DFT results

Task: estimate the HSE06 result for a (100) slab of caesium silver bismuth chloride (No. 87) (film thickness 7.5 Å).
Answer: ionization potential 6.98 eV
Experimentally, Cs2AgBiCl6 (Fm-3m) has an ionisation energy of 6 eV (film, UPS).

Task: estimate the PBEsol result for a (100) slab of terbium nickel phosphide (TbNi₂P₂) (No. 139) (film thickness 3.8 Å).
Answer: density of states within about 0.2 eV of the Fermi level 1.983 states/eV per atom, spin polarisation near the Fermi level -73.62 % and largest spin moment on one atom 5.717 μB

Task: estimate the r2SCAN+D3(BJ) result for a neutral As vacancy (site 3 of 3) in Al4PAs3 (Pmn21) (32-atom cell, from the pure elements).
Answer: formation energy 4.52 eV

Task: estimate the PBEsol result for an Au substitutional on Ag (AuAg) in strontium silver silicide (SrAgSi) (No. 119) (1 out of 10).
Answer: density of states within about 0.4 eV of the Fermi level 0.538 states/eV per atom